First-principles data

Hf3S3SeTe2 (P31m, trigonal), +1.12% shear deformation between [11-20] and [0001] by HSE06+D3(BJ) → theoretical bandgap 0.5 eV
FeH6Sr2 (Fm-3m, cubic) by PBEsol (remark: without LO-TO splitting) → highest Γ-point phonon frequency 1674 cm^-1
D019 WCo3 (P63/mmc), -3% biaxial strain in the (0001) plane by HSEsol → theoretical bandgap 0.0 eV
TiPtCu2 (P4/mmm) by r2SCAN → density ρ 11.24 g/cc, nearest-neighbor distance averaged over all atoms 2.617 Å, lattice constant a 3.701 Å, c 3.993 Å, mean bond length between the Cu site and its 12 nearest neighbours 2.687 Å
Sc4AlN5 (Immm) by PBEsol (remark: doubtful) → frequency of the lowest Γ-point optical mode (negative values denote imaginary frequencies) 90.75 cm^-1
1T-niobium(IV) sulfide by rVV10 → average volume per atom 20 Å³ per atom
BaMoO4 (P21/m) by LDA (remark: doubtful) → hole eff. mass (directional harmonic avg.) 2.710 m_e
CuMoPtW (Pmmm, orthorhombic) by PET-OMAD-S (machine-learned potential) → bulk elastic modulus 256 GPa
LaWN3 (lanthanum tungsten nitride) (Pmc21, orthorhombic), with the lattice vectors of YWN3 by PBEsol → theoretical bandgap 1.1 eV; vs lab value: unstrained LaWN3 (R3c): band gap = 1.2 eV (powder)
Cd2InLiTe4 (I-42m, tetragonal) by AM05 → CBM effective mass 0.12 m_e
BaO9Sc4Sr2 (R-3m, rhombohedral) by PBEsol (remark: doubtful: the cell and its end members may not have kept one structure) → enthalpy of mixing ΔH_mix from the R-3m end members Ba3Sc4O9 and Sr3Sc4O9 -7.171 meV per atom
KNa2BiBr6 (R3) by LDA (remark: without LO-TO splitting) → highest Γ-point phonon frequency 186 cm^-1